Calculated properties

compound	symmetry	system	functional	remark	result	measured
C2Hf2NbTi	Pm	-	MACE-MPA-0 (machine-learned potential)	-	formation energy -0.64 eV per atom	-
Cd5S3Se2	I-4m2	uniaxial [001] strain of +1%	Stillinger-Weber (force field)	-	energy relative to the unstrained cell 0.630 meV/atom; uniaxial stress, positive in tension 0.781 GPa	-
BaO8TiV2	P-3m1	-	r²SCAN+rVV10	-	formation energy -3.00 eV per atom	-
CsNaO4Se	I-4	-	MS-B86bl	-	volume 25.1 Å³ per atom	-
MnCoB	Ima2	-	DFT (PBEsol)	-	density of states within about 0.4 eV of the Fermi level 0.965 states/eV per atom; spin polarisation near the Fermi level 23.08 %; shear modulus (Hill average) 145.9 GPa; Young's modulus (Hill average) 372.0 GPa; highest zone-centre vibration of the computed cell 582.7 cm⁻¹; largest spin moment on one atom 1.513 μB	-
HI2Tl	C2/c	-	rVV10	without LO-TO splitting	highest zone-center phonon frequency 645 cm⁻¹	-
H2SSc2Se	P-3m1	-	DFT (r2SCAN)	-	mean electron effective mass 0.32 electron masses	-
HfN4Ti3	Pmmm	-	DFT (PBEsol)	-	density of states within about 0.2 eV of the Fermi level 0.378 states/eV per atom	-
zinc-blende CdS	F-43m	+1% uniaxial strain along [001]	PET-OMAD-S (machine-learned potential)	-	mean lattice thermal conductivity at 300 K 16.92 W/(m K); lattice thermal conductivity across the c axis at 300 K 16.65 W/(m K); lattice thermal conductivity along the c axis at 300 K 17.45 W/(m K); mean lattice thermal conductivity at 300 K with a single isotope of each element 17.85 W/(m K)	unstrained CdS (P63mc): thermal conductivity = 0.2 W/(cm K) (300 K); unstrained CdS (greenockite, P63mc): thermal conductivity = 14 W/(m K) (in the basal plane), thermal conductivity = 16 W/(m K) (along c)
NiO2F2	P-1	+2.4% uniaxial strain along [010]	vdW-DF	-	energy relative to the unstrained cell 1.365 meV/atom; uniaxial stress, positive in tension 1.593 GPa	-
Ni2Zr	Fd-3m	-	HSE12s	-	volume 13.7 Å³ per atom	volume = 13.78 Å³/atom (diffraction)
RbY2TlS4	P-6m2	-	DD-r²SCANH	-	calculated band gap 3.30 eV	-
CCuLa2Pt	P4/mmm	-	DFT (PBEsol)	-	elastic constant C33 322.5 GPa; elastic constant C44 21.49 GPa; Drude plasma energy (mean over directions) 4.526 eV; Drude plasma energy (in the basal plane) 3.914 eV; Drude plasma energy (along c) 5.551 eV; resistivity times mean free path, ρλ (mean over directions) 11.07 10⁻¹⁶ Ω m²	-
GePdS2Se	C2/m	-	r²SCAN+rVV10	-	hole mass (harmonic mean over directions) 1.335 m_e; highest zone-centre vibration of the computed cell 414.5 cm⁻¹	-
germanium(IV) sulfide	Pna21	-	PET-MAD-S 1.6 (machine-learned potential)	-	formation energy -0.41 eV per atom	GeS2 (phase not stated): formation enthalpy = -125.4 kJ/mol (298 K)
PtS2Se2Ti	P-3m1	under 4.5 GPa pressure	GFN1-xTB (tight binding)	doubtful: it relaxed to a cell whose proportions differ from the given one's by over 8%	density of states within about 0.2 eV of the Fermi level 1.164 states/eV per atom	-